We ran r2SCAN meta-GGA on m-VLaO4 and found that its average volume per atom is 13.9 Å³/atom. Measurements on it find a volume of 13.90 Å³/atom (293 K, diffraction). We ran r2SCAN+rVV10 on CsCl-type KH [Pm-3m, cubic] and found that its average volume per atom is 18.6 Å³/atom. As measured, KH (Fm-3m) has a volume of 23.15 Å³/atom (diffraction). We ran r2SCAN meta-GGA on NaAuF4 [P4/mcc] and found that its D_calc is 5.69 g/cm^3, its ΔE vs. competing phases is 67 meV atom⁻¹ and its cohesive energy of the solid is 3.18 eV atom⁻¹. In the lab, NaAuF4 (KBrF4 type, I4/mcm) shows a density of 5.88 g/cm³ (powder, X-ray density). When ZnHgAsO4 [P-1, triclinic] is calculated with r2SCAN+rVV10, the average volume per atom is 14.0 Å³/atom. When WNb2O8 [Cm, monoclinic] (no spin) is calculated with r2SCAN meta-GGA, the D_calc is 5.31 g/cm^3 and the cohesive energy of the solid is 6.59 eV atom⁻¹. We ran r2SCAN+rVV10 on zinc-blende CdSe [F-43m] and found that its D_calc is 5.60 g/cm^3, its ΔE vs. competing phases is -376 meV atom⁻¹ and its cohesive energy of the solid is 2.74 eV atom⁻¹. Experiment gives it a density of 5.66 g/cm³ (zinc blende). Experiment gives CdSe (P63mc) a cohesive energy of 484 kJ/mol (heats of formation). When NaAuS2O8 [P2_1/c, monoclinic] is calculated with HSE06, on the structure from r2SCAN, of the electrons alone, at long wavelengths, the index of refraction calculated with HSE06 is 1.705 and the HSE06-calculated refractive-index anisotropy Δn is 0.381. We ran HSE06 hybrid DFT on TiZn2ON2 [Cmc2_1, orthorhombic] and found that its computed E_g (direct) is 3.37 eV.